Comparing methods with experiment: volume

VH2P3O10 (P21/c)
- calculated, r2SCAN+U: 11.68 Å³/atom
- expt.: 11.56 Å³/atom (diffraction)

SrAuBi (P63/mmc)
- calculated, DFT-PBEsol: 28.98 Å³/atom
- calculated, DFT-HSE06: 30.1 Å³/atom
- calculated, DFT-PBE: 30.79 Å³/atom
- expt.: 28.80 Å³/atom (diffraction)

C8H8Br2O (P21)
- calculated, r2SCAN+rVV10: 11.15 Å³/atom
- expt.: 12.03 Å³/atom (298 K, diffraction)

Ag2Ni3(HPO4)(PO4)2 (Ima2)
- calculated, r2SCAN+U: 10.89 Å³/atom
- expt.: 10.77 Å³/atom (296 K, diffraction)

GdPdSn (Pnma)
- calculated, PBE+U: 22.91 Å³/atom
- calculated, DFT-PBE: 22.87 Å³/atom
- calculated, DFT-r2SCAN: 22.48 Å³/atom
- expt.: 22.08 Å³/atom (diffraction)

Fe4O(PO4)2 (P21/c)
- calculated, r2SCAN+U: 11.27 Å³/atom
- expt.: 11.23 Å³/atom (diffraction)

C4H3N3O4 (P21/c)
- calculated, r2SCAN+rVV10: 9.64 Å³/atom
- expt.: 10.31 Å³/atom (295 K, diffraction)

C9H7BrCl3N3 (P21)
- calculated, r2SCAN+rVV10: 12.49 Å³/atom
- expt.: 13.34 Å³/atom (293 K, diffraction)

cubic ZrO2
- calculated, PBE0: 10.86 Å³/atom
- calculated, DFT (LDA): 10.58 Å³/atom
- calculated, DFT-HSE06: 10.86 Å³/atom
- expt.: 11.34 Å³/atom (diffraction)
- expt.: 10.99 Å³/atom (diffraction)

SrV10O15 (Cmce)
- calculated, r2SCAN+U: 10.69 Å³/atom
- calculated, DFT-r2SCAN: 10.42 Å³/atom
- calculated, DFT-PBEsol: 9.736 Å³/atom
- expt.: 10.29 Å³/atom (diffraction)

C4H4O4 (Pc)
- calculated, r2SCAN+rVV10: 8.95 Å³/atom
- expt.: 9.67 Å³/atom (180 K, diffraction)

wurtzite-derived Zn3MoN4
- calculated, DFT-PBE: 12.44 Å³/atom
- calculated, r2SCANh: 12.06 Å³/atom
- calculated, r2SCAN+rVV10: 11.99 Å³/atom
- expt.: 12.33 Å³/atom (295 K, diffraction)